First-principles data

1. Mg2Rh4GaGe in P4/mmm: r²SCAN incompressibility 179 GPa
2. barium triselenide in Aea2, No. 41: HSE calculated minimum vertical gap between the valence and conduction bands 1.33 eV; vs measured: BaSe3 (P-421m): smallest direct gap 1.7 eV (powder, optical absorption edge)
3. boron subphosphide in R-3m, No. 166: r²SCAN κ_L along a at 300 K (BTE, r2SCAN) 209.30 W/m·K, lattice thermal cond. κ_latt ∥ b (T = 300 K, r2SCAN, Boltzmann eq.) 209.30 W/m·K, lattice thermal conductivity along the c axis at 300 K (BTE, r2SCAN) 188.66 W/m·K, Λ at κ_cum/κ_L = 0.5 (r2SCAN phonon BTE, 300 K) 525.5 nm, κ_L (avg., isotopically pure, 300 K, r2SCAN-BTE) 227.45 W/m·K, r2SCAN BTE 4ph share of heat-carrying phonon scattering at T = 300 K 0.9 %; vs measured: thermal conductivity 0.38 W/(cm K) (polycrystal, 298 K, impure oligocrystalline sample)
4. Sc2ZrC2 in R-3m: r²SCAN volumetric mass density 4.19 g cm⁻³, decomposition energy (negative if stable) 8 meV/atom, E_coh 6.54 eV per atom, Fermi-level density of states 0.41 per eV per atom
5. KLi4Pb8 in I4/mmm: r²SCAN volumetric mass density 8.02 g cm⁻³, decomposition energy (negative if stable) 18 meV/atom, E_coh 2.53 eV per atom, Fermi-level density of states 0.30 per eV per atom
6. LiNbO3-type ZnTiO3 in R3c: r²SCAN+U relative weight of four-phonon processes in the scattering of heat-conducting phonons at 300 K (r2SCAN+U Boltzmann transport) 11.7 %
7. chalcopyrite BeGeP2: AMSET without the carriers' screening of phonons (r²SCAN's bands fitted to HSE06's, with spin-orbit coupling) relative contribution of polar optical phonons to hole scattering in the pure crystal at 600 K 84 %, AMSET peak σS² along the most favorable axis divided by σS² along the least favorable axis at equal p-type doping and 600 K 1.0, peak thermoelectric power factor (PF) for holes along the most favorable axis calculated with AMSET at 600 K 63.4 μW/(cm K²), hole conductivity σ_p from AMSET (10¹⁹ holes/cm³, 600 K) 125 S/cm, μ_h (p = 10¹⁹ cm⁻³, 600 K, AMSET) 78 cm²/Vs
8. PdSeS in P212121: r²SCAN+rVV10 κ_L along a at 300 K (BTE, r2SCAN) 16.67 W/m·K, lattice thermal cond. κ_latt ∥ b (T = 300 K, r2SCAN, Boltzmann eq.) 19.90 W/m·K, lattice thermal conductivity along the c axis at 300 K (BTE, r2SCAN) 2.16 W/m·K, Λ at κ_cum/κ_L = 0.5 (r2SCAN phonon BTE, 300 K) 78.6 nm, κ_L (avg., isotopically pure, 300 K, r2SCAN-BTE) 13.42 W/m·K, r2SCAN BTE 4ph share of heat-carrying phonon scattering at T = 300 K 10.0 %
9. ErTaO4 in C2/c: r²SCAN volumetric mass density 9.54 g cm⁻³, decomposition energy (negative if stable) -66 meV/atom
10. CuAu-I-type Ga2SbAs: HSE calculated band gap 0.66 eV; vs measured: GaAs0.5Sb0.5 (alloy, F-43m): band gap 0.81 eV
11. Ba4Bi3(310) slab in I-43d, No. 220: r²SCAN+rVV10 E_surf 0.57 J/m²
12. Ca4HfO6 in R-3c, No. 167: r²SCAN shear elastic modulus 47 GPa, modulus of elasticity 122 GPa